Simulation summary

crystal, symmetry, experimental value, theory, r2SCAN-calculated ε_inf
BeGa₂O₄, Fd3̄m, -, r2SCAN meta-GGA, 3.57
AlSCl, P2₁/c, -, r2SCAN meta-GGA, 3.44
BaTeO₃, Pna2₁, -, r2SCAN meta-GGA, 3.80
(BrCl)₂(BrF₃), P1, -, r2SCAN meta-GGA, 3.65
matlockite PbClF, -, -, r2SCAN meta-GGA, 4.29
ordered Rb₀.₅Li₀.₅I₀.₅Br₀.₅, Cmcm, -, r2SCAN meta-GGA, 2.80
BiSbS2I2, Pmn21, -, r2SCAN meta-GGA, 8.87
PbAs₂O₆, P3̄1m, -, r2SCAN meta-GGA, 4.07
CdGaAlTe₄, I4̄, -, r2SCAN meta-GGA, 8.00
NbV₂O₆(PO₄), P4/n, -, r2SCAN meta-GGA, 4.86
Na4SrP2, R-3m, -, r2SCAN meta-GGA, 6.60
PbGe₂S₃, P2₁/c, -, r2SCAN meta-GGA, 10.21
BaZnTe₂O₇, Ama2, -, r2SCAN meta-GGA, 3.98
GeF₂, Pnma, -, r2SCAN meta-GGA, 2.85
HgZn(AsO₄)(OH), Pnma, -, r2SCAN meta-GGA, 3.87
ScAcO₃, R3̄c, -, r2SCAN meta-GGA, 4.54
Ba₂NH, R3̄m, -, r2SCAN meta-GGA, 6.38
K₂W₂O₇, P2₁/c, -, r2SCAN meta-GGA, 3.80
B1 NaBr, -, electronic permittivity = 2.59, r2SCAN meta-GGA, 2.75
CdSiN2, I-42d, -, r2SCAN meta-GGA, 5.33
Ga3S4, Pnnm, -, r2SCAN meta-GGA, 5.68
Ba₄BeO₃Te₂, P6₃/mmc, -, r2SCAN meta-GGA, 4.38
Ag₂ZrBr₆, P3̄1c, -, r2SCAN meta-GGA, 4.88
CuGaSnSe₄, I4̄, -, r2SCAN meta-GGA, 9.03
Cs₃AuTe₂, R3̄c, -, r2SCAN meta-GGA, 3.76
Ca4MgSi2N6, C2/m, -, r2SCAN meta-GGA, 4.69
K₂SiAs₂, Ibam, -, r2SCAN meta-GGA, 5.63
rhombohedral CsPbF₃, -, -, r2SCAN meta-GGA, 2.83
LiGa₂SbO₆, Pmn2₁, -, r2SCAN meta-GGA, 3.74
Na₅SbS₄I₂, Amm2, -, r2SCAN meta-GGA, 3.48
BiPO4, P3221, -, r2SCAN meta-GGA, 3.41
Pb₄SCl₆, Imm2, -, r2SCAN meta-GGA, 5.24